DFT results

Tersoff (force field) run on SiGe in Pmma, +1% biaxial strain in the (001) plane (remark: without LO-TO splitting) finished: highest-frequency Γ mode without LO–TO splitting = 503 cm⁻¹ [experiment: Si0.5Ge0.5 (diamond-type random alloy, Fd-3m): highest zone-centre phonon 490 cm⁻¹ (film, 300 K, Raman scattering)]